tetragonal PtTiGe (space group No. 119), neutral interstitial Ge ($\mathrm{Ge_{i}}$), 24-atom supercell, +0.8% in-plane biaxial strain, (001)-oriented in the ordered crystal's frame / PBEsol (remark: doubtful: the moment doesn't fit the electron count, so bands are partly filled on this k-mesh) / calculated widest gap near the Fermi level 0.275 eV
tetragonal Sn$_{2}$GeSi (space group No. 115), (001) biaxial strain, ε$_{∥}$ = +0.5% / HSE06 / calculated widest gap near the Fermi level 0.544 eV / calculated gap between filled and empty levels 0.544 eV
trigonal Cd$_{2}$STe (space group No. 156), neutral Li at an interstitial site ($\mathrm{Li_{i}}$), 36-atom supercell, -0.75% in-plane biaxial strain, (0001)-oriented in the ordered crystal's frame / PBE / calculated widest gap near the Fermi level 0.270 eV / calculated gap between filled and empty levels 0.000 eV
monoclinic GaAlB$_{4}$N$_{6}$ (space group No. 6), substitutional Ge on the B site ($\mathrm{Ge_{B}}$) (site 1 of 4), sublattice concentration 1/8 / HSE03 / calculated widest gap near the Fermi level 1.304 eV / calculated gap between filled and empty levels 0.228 eV / net spin moment of the cell 0.997 μB / largest spin moment on one atom 0.114 μB
trigonal ZnCdSSe (space group No. 156), substitutional As on the S site ($\mathrm{As_{S}}$) (next to 3 Cd and 1 Zn), sublattice concentration 1/8 / HSE06 (remark: doubtful) / calculated widest gap near the Fermi level 1.425 eV / net spin moment of the cell 0.000 μB / largest spin moment on one atom 0.000 μB [measured: Cd0.5Zn0.5S0.5Se0.5 (wurtzite, P63mc): band gap = 2.45 eV (film, 300 K, optical transmission)]
Ge3Si3N8 (space group Imm2), neutral Ge vacancy (4-fold site), 28-atom cell / PBEsol (remark: doubtful) / calculated widest gap near the Fermi level 1.509 eV
cubic trilithium antimonide, neutral Li vacancy ($\mathrm{V_{Li}}$) (next to 8 Li), 32-atom host supercell / PBEsol+D3(BJ) / calculated widest gap near the Fermi level 0.784 eV / calculated gap between filled and empty levels 0.000 eV [measured: undoped Li3Sb (β, Fm-3m): band gap = 1.25 eV]
tetragonal PbLi$_{4}$Se$_{2}$I$_{2}$ (space group No. 123), neutral Pb vacancy ($\mathrm{V_{Pb}}$), 36-atom host supercell / PBE+D3 (remark: doubtful: the moment doesn't fit the electron count, so bands are partly filled on this k-mesh) / calculated widest gap near the Fermi level 1.409 eV / calculated gap between filled and empty levels 0.000 eV